Simulation summary

When Fe2CoPd2 in I4mm, tetragonal is calculated with PET-OMat-S (machine-learned potential), the shear modulus (Hill average) is 49.27 GPa, the Young's modulus (Hill average) is 133.7 GPa, the elastic constant C11 is 231.0 GPa, the elastic constant C12 is 72.82 GPa, the elastic constant C13 is 156.4 GPa and the elastic constant C33 is 202.6 GPa. We ran GGA-PBEsol on InAlO3 in R3, rhombohedral (+0.75% biaxial strain in the (0001) plane) and found that its lattice constant a is 5.293 Å, its lattice constant c is 13.57 Å, its density is 5.742 g/cm³, its mean distance to the nearest neighbour is 1.965 Å, its shortest distance from O to its first shell of neighbours is 1.913 Å and its longest distance from O to its first shell of neighbours is 2.188 Å. When In2SbBr in Cm, monoclinic is calculated with r2SCAN+D3(BJ), the calculated smallest direct gap is 0.691 eV. When W4Se5Te3 in Cm, monoclinic (+1.6% biaxial strain in the (100) plane) is calculated with PET-OMAD-S+D3(BJ) (machine-learned potential), the energy relative to the unstrained cell is 6.852 meV/atom and the mean in-plane stress, positive in tension is 3.281 GPa. When CsBe2BO3F2 in R32, rhombohedral (at 5 GPa) is calculated with r²SCAN, the volume is 12 Å³/atom. As measured, CsBe2BO3F2 (R32) at ambient pressure has a volume of 13.58 Å³/atom (293 K, diffraction). When TaNb2C3 in I4/mmm is calculated with PET-MAD-S 1.6 (machine-learned potential), the volume is 11 Å³/atom. When Y2InGaO6 in P-6m2, hexagonal (at 1.5 GPa) is calculated with HSE06@PBE, the calculated band gap is 3.7 eV. We ran SCAN on InAl3AsSb3 in Cm and found that its hole mass (harmonic mean over directions) is 0.151 m_e. We ran GGA-PBE on GaAl2As3 in I-4m2, tetragonal (remark: doubtful) and found that its mean electronic relative permittivity is 11.08. When La7Os2Ni2B9 in C2/m is calculated with GGA-PBE, the calculated gap between filled and empty bands at the mesh's k-points, which can be wider than the band gap (0 if under 0.1 eV) is 0.00 eV. When cubic BN is calculated with RPBE, the hole mass (harmonic mean over directions) is 0.521 m_e. When BaTaTe3 in P63/mmc, hexagonal (at 3 GPa) is calculated with GGA-PBEsol, the change in volume is -5.609 %.